Simulation summary

- Y2ScAlO6 (P21/c), Lu substituting for Y, 1 in 8: hybrid DFT (HSE06) calculated widest gap near the Fermi level 6.357 eV, calculated gap between filled and empty levels 6.357 eV
- β-lutetium pyrosilicate, Hf on the Lu site, on 1 of 6 sublattice sites: DD-r²SCANH calculated widest gap near the Fermi level 5.582 eV, calculated gap between filled and empty levels 2.464 eV, net spin moment of the cell 1 μB [experimental value: undoped Lu2Si2O7 (C2/m): optical gap = 7.15 eV (10 K, exciton peak in synchrotron VUV luminescence excitation)]
- monoclinic lanthanum tantalate, Cd on the Ta site, on 1 of 4 sublattice sites: hybrid DFT (HSE06) (remark: doubtful: the cell isn't fully relaxed) calculated widest gap near the Fermi level 2.600 eV, calculated gap between filled and empty levels 1.320 eV, net spin moment of the cell 3 μB, largest spin moment on one atom 0.772 μB
- 2H-YCuO₂ (P6₃/mmc, hexagonal), Mn on the Y site, on 1 of 8 sublattice sites: hybrid DFT (HSE06) calculated widest gap near the Fermi level 2.009 eV, calculated gap between filled and empty levels 1.615 eV, net spin moment of the cell 4 μB, largest spin moment on one atom 3.880 μB [experimental value: undoped YCuO2 (phase not stated): optical gap = 3.5 eV]
- monoclinic B₆P₅As (Cm, monoclinic), Se on the P site (site 2 of 5), on 1 of 10 sublattice sites: AM05 calculated widest gap near the Fermi level 0.811 eV, calculated gap between filled and empty levels 0.000 eV
- Y2MnZrS6 (R3), neutral S vacancy (site 2 of 2), 30-atom cell: DFT (r2SCAN) (remark: doubtful: the moment doesn't fit the electron count, so bands are partly filled on this k-mesh) calculated widest gap near the Fermi level 0.979 eV, calculated gap between filled and empty levels 0.000 eV
- monoclinic cadmium tin zinc oxide CdSnZn₂O₄ (Pm, monoclinic): HSE06+D3(BJ) calculated widest gap near the Fermi level 1.283 eV, calculated gap between filled and empty levels 1.283 eV
- monoclinic ordered MgHf₀.₅Ti₀.₅N₂ (P2/m, monoclinic), Zr on the Hf site, on 1 of 4 sublattice sites: hybrid DFT (HSE06) calculated widest gap near the Fermi level 1.583 eV, calculated gap between filled and empty levels 1.583 eV
- orthorhombic Ag₂CdGeS₄ (Pmn2₁, orthorhombic): r²SCAN+D3(BJ) calculated widest gap near the Fermi level 1.076 eV, calculated gap between filled and empty levels 1.076 eV [experimental value: Ag2CdGeS4 (Pna21): optical gap = 2.32 eV (at an unstated temperature, by diffuse reflectance spectroscopy)]
- rhombohedral ordered Cd₀.₂₅Zn₀.₇₅S (R3m, rhombohedral), neutral Zn vacancy (site 1 of 3), supercell size: 32 atoms: hybrid DFT (HSE06) calculated widest gap near the Fermi level 2.633 eV, calculated gap between filled and empty levels 0.000 eV [experimental value: Cd0.25Zn0.75S (alloy, P63mc): band gap = 3.2 eV (film, optical absorption)]
- rhombohedral BaTiO3 (R3m), Cs substituting for Ba, 1 in 7: hybrid DFT (HSE06) calculated widest gap near the Fermi level 4.019 eV, calculated gap between filled and empty levels 0.000 eV [experimental value: undoped BaTiO3 (perovskite, P4mm): band gap = 3.22 eV]
- monoclinic gallium aluminum antimonide Ga₅Al₂Sb₇ (Cm, monoclinic): TM calculated widest gap near the Fermi level 0.532 eV, calculated gap between filled and empty levels 0.532 eV
- orthorhombic ordered BaS₀.₂₅Se₀.₇₅ (Pmmm, orthorhombic): MN12-SX calculated widest gap near the Fermi level 2.704 eV, calculated gap between filled and empty levels 2.704 eV
- In4AlN5 (R3m): hybrid DFT (HSE06) calculated widest gap near the Fermi level 0.990 eV, calculated gap between filled and empty levels 0.990 eV
- α-Na2Cr2O7 (P-1), S substituting for O (site 1 of 7), 1 in 28: r²SCAN+rVV10 calculated widest gap near the Fermi level 2.054 eV, calculated gap between filled and empty levels 2.054 eV
- monoclinic NaH₂S₂O₄ (C2, monoclinic): DFT (r2SCAN) calculated widest gap near the Fermi level 3.987 eV, calculated gap between filled and empty levels 3.987 eV
- In2S3 (R-3c), Se substituting for S, 1 in 24: hybrid DFT (HSE06) calculated widest gap near the Fermi level 1.355 eV, calculated gap between filled and empty levels 1.355 eV [experimental value: undoped In2S3 (β, I41/amd): band gap = 2.0 eV (direct)]
- clinopyroxene CaZnGe₂O₆ (C2/c, monoclinic), In on the Ge site, on 1 of 8 sublattice sites: DFT (LDA) calculated widest gap near the Fermi level 2.315 eV, calculated gap between filled and empty levels 0.000 eV
- molybdenum dichloride dioxide (MoO₂Cl₂), H on the O site (site 2 of 2) in a sheet, on 1 of 8 sublattice sites: HSEsol calculated widest gap near the Fermi level 1.576 eV, calculated gap between filled and empty levels 1.576 eV, net spin moment of the cell 1 μB
- tetragonal PbTiO3 (P4mm): DFT (PBEsol) calculated widest gap near the Fermi level 1.688 eV, calculated gap between filled and empty levels 1.688 eV
- monoclinic CsAuNH₃ (C2/c, monoclinic), K on the Cs site, on 1 of 8 sublattice sites: DFT (r2SCAN) calculated widest gap near the Fermi level 0.859 eV, calculated gap between filled and empty levels 0.859 eV
- trigonal ordered Sn₀.₇₅Ge₀.₂₅S₀.₂₅Se₁.₇₅ (P3m1, trigonal), Te on the Se site (site 7 of 7), on 1 of 28 sublattice sites: HSE06+D3(BJ) calculated widest gap near the Fermi level 0.509 eV, calculated gap between filled and empty levels 0.509 eV
- hexagonal copper(III) fluoride (CuF₃) (P6₃22, hexagonal), Cd on the Cu site, on 1 of 6 sublattice sites: B3PW91 calculated widest gap near the Fermi level 1.452 eV, calculated gap between filled and empty levels 0.000 eV, net spin moment of the cell 0.997 μB, largest spin moment on one atom 1.147 μB
- rhombohedral ordered SnS₁.₅Se₀.₂₅Te₀.₂₅ (R3m, rhombohedral): hybrid DFT (HSE06) calculated widest gap near the Fermi level 0.993 eV, calculated gap between filled and empty levels 0.993 eV